Computed values

Compound; Symmetry; System; Method; Remark; Result; lab value
MoVN2; P63/mmc; -; vdW-DF2; doubtful: it includes the strain energy of another functional's geometry; formation energy -0.90 eV per atom; -
Si2CGe; Cm; (001) biaxial strain, ε∥ = -1.5%, ε⊥ = 0; rVV10; -; "mean distance to the nearest neighbour 1.967 Å; shortest distance from Si to its first shell of neighbours 1.778 Å; longest distance from Si to its first shell of neighbours 2.518 Å"; -
BiSnCuPd; P3m1; -; MACE-MPA-0 (machine-learned potential); -; "shear modulus (Hill average) 21.25 GPa; Young's modulus (Hill average) 58.19 GPa; elastic constant C11 97.15 GPa; elastic constant C12 72.15 GPa; elastic constant C13 52.68 GPa; elastic constant C33 117.1 GPa"; -
4H-SiC; -; P63mc (form 2) before relaxation; non-SCC DFTB (tight binding); -; volume 10.5 Å³ per atom; SiC (24-layer polytype, R3m): volume 10.37 Å³/atom (diffraction)
NbHfN2; P-6m2; -; PET-OMat-S (machine-learned potential); -; formation energy -1.32 eV per atom; -
CsCl-type AlNi; -; -; DFT (PBEsol); -; "density 6.069 g/cm³; mean distance to the nearest neighbour 2.479 Å; lattice constant a 2.862 Å; mean distance from the Ni site to its 8 nearest neighbours 2.479 Å"; density 5.86 g/cm³, a = 2.89 Å (β, cP2)
Ti4NbN5; R-3m; -1.6% uniaxial strain along [0001]; r2SCAN meta-GGA; -; volume 9.7 Å³ per atom; -
delafossite InCuO2; -; (10-10) biaxial strain, ε∥ = +1%, ε⊥ = 0; DFT (PBEsol); -; "energy relative to the unstrained cell 2.829 meV/atom; mean in-plane stress, positive in tension 3.470 GPa"; -